Within PBEsol+DMFT, the (100) surface of AgMnO2 (C2/m) (10.7 Å film) (remark: not the ground state) is found to have a maximum PM-phase persistent d-shell moment of 3.903 μB and a maximum instantaneous local moment of a d shell of 3.984 μB.
the Al1 Mn5 (100) surface (Cmmm) (3.9 Å thick) was studied in PBEsol+DMFT, where its maximum PM-phase persistent d-shell moment equals 2.391 μB and its maximum instantaneous local moment of a d shell equals 2.957 μB.
Within hybrid DFT (HSE06), the (10-11) surface of Ni2H (P-3m1) (9.6 Å film) (remark: doubtful) is found to have a work function of 4.42 eV.
In experiments on Co1 In3 (P42/mnm), the volume is 20.68 Å³/atom (diffraction). Within DFT (PBEsol), Co1 In3 (P4₂/mnm) is found to have an atomic volume of 20.1 Å^3/atom.
Ga(Sn) (9-fold site) in Ca3 Ni2 Sn4 (C2/m) (on 1 of 16 sublattice sites) was studied in r2SCAN+rVV10, where its energy of substitution equals 0.00 eV.
Sb(S) in stannite Cu₂ZnSiS₄ (I-42m) (on 1 of 16 sublattice sites) was studied in DFT (PBEsol), where its energy of substitution equals 2.39 eV.
the As1 Ge1 Ni1 Zr1 (100) surface (P4/nmm) (5.6 Å thick) was studied in hybrid DFT (HSE06), where its electronic DOS in a window of about ±0.2 eV centered on the Fermi energy equals 0.659 states/eV per atom.
Within r2SCAN+D3(BJ), Ag1 Ca1 I1 Te1 (C2/m) is found to have an atomic volume of 32.2 Å^3/atom.
Within PET-MAD-S 1.6 (machine-learned potential), Hf4 Ir4 Mo3 W1 Zr4 (P-43m) is found to have a bulk modulus B0 of 158 GPa.
Within DFT (PBEsol), Ge2 Sc1 (Cmcm) is found to have an E_form of -0.66 eV atom⁻¹.
V(Sb)⁰ in a sheet of Cl1 Sb1 Te1 (supercell size: 36 atoms, reference: pure elements) was studied in PET-OMat-S (machine-learned potential), where its formation enthalpy equals 1.64 eV.
Within TM, the Pt1 Rh2 (0001) surface (P-3m1) (13.2 Å thick) is found to have a surface energy σ of 2.82 J/m^2.